formula  symmetry  theory  average volume per atom [Å³/atom]  measured
Sr2Au3Ga  Pmm2, #25  r2SCAN meta-GGA  25.3  -
La2CuAl3  P6_3/mmc, #194  r2SCAN meta-GGA  21.3  -
CrH2C4PO4  Cmce, #64  r²SCAN+rVV10  13.6  volume 14.39 Å³/atom (123 K, diffraction)
La2ScNi9  R-3m, #166  r2SCAN meta-GGA  14.4  -
Lu4N2S3  C2/m  r2SCAN meta-GGA  19.7  -
Rb2AgHgF6  Fm-3m, #225  r2SCAN meta-GGA  17.6  -
CrPd9Au2  P4/mmm, #123  r2SCAN meta-GGA  15.3  -
Na2NpTiS4  P2/m  r2SCAN meta-GGA  21.1  -
BaU2S5  P21/c  r2SCAN meta-GGA  24.0  volume 23.27 Å³/atom (100 K, diffraction)
ordered Rb0.5K0.5CuF4  I-4, #82  r2SCAN meta-GGA  14.8  -
SrTiGe3  P63/mmc  r2SCAN meta-GGA  21.0  -
LaHf2Rh2  I4/mmm, #139  r2SCAN meta-GGA  22.3  -
ordered In0.5Ga0.5AlS3  C2/c, #15  r2SCAN meta-GGA  23.2  -
AlHf3N2  P6_3/mmc, #194  r2SCAN meta-GGA  14.2  -
Fe3Ir  P4/mmm, #123  r2SCAN meta-GGA  12.7  -
MnNiAu  Cmcm, #63  r2SCAN meta-GGA  14.1  -